DFT results

We ran HSE06 hybrid DFT on NdCN2F (Cmcm) and found that its theoretical band gap is 3.4 eV.
When C12H24MnN6O2S4 (P21/c) at ambient pressure is measured, the volume is 10.80 Å³/atom (200 K, diffraction). When monoclinic C12H24MnN6O2S4 (No. 14) (external pressure of 2 GPa) is calculated with MACE-MPA-0+D3(BJ) (machine-learned potential), the volume is 10 A^3/atom.
We ran DFT (PBEsol) on monoclinic Ba2Ta3O8 (No. 12) and found that its enthalpy of formation is -2.8 eV atom⁻¹.
We ran WC on a sheet of AmOBr (remark: doubtful) and found that its density of states N(E) averaged over approximately E_F ± 0.2 eV is 1.624 states/eV per atom and its spin polarization near the Fermi level is 100 %.